Computed values

In experiments on Be3N2 (Ia-3), the formation enthalpy is -589.5 kJ/mol (298 K, Kubaschewski thermochemical tables). At the r2SCAN+rVV10 level, beryllium nitride (Be₃N₂) (#206) shows a formation enthalpy of -1.26 eV per atom.

At the r2SCAN meta-GGA level, LaZnGe (lanthanum zinc germanide) (#194) shows a formation enthalpy of -0.79 eV per atom.